First-principles data

[DFT-PBE] PbSi₄Ge₅ (space group I4̄m2, No. 119), -1% biaxial strain in the (001) plane: density of states within about 0.2 eV of the Fermi energy = 0.086 states/eV per atom, energy relative to the unstrained structure = 1.834 meV/atom, mean in-plane stress σ∥ (positive = tensile) = -1.212 GPa
[DFT-PBE] Mg5STe4 (space group R3m): volumetric mass density = 3.449 g/cc, mean distance to the closest neighbouring atom = 2.703 Å, unit-cell edge length a = 4.481 Å, unit-cell edge length c = 55.16 Å, average distance from the Mg site to its 4 nearest neighbors = 2.752 Å
[DFT-PBE] β-YDS (space group C2/m, No. 12), +0.8% uniaxial strain along [001]: V/N = 13.4 Å3/atom [measured: unstrained Y2Si2O7 (C2/m): volume 12.92 Å³/atom (280 K, diffraction)]
[DFT-PBE] AsSb₃STe₂Se₃ (space group Cm, No. 8) (remark: doubtful: it includes the strain energy of another functional's geometry): E_form = -0.10 eV/atom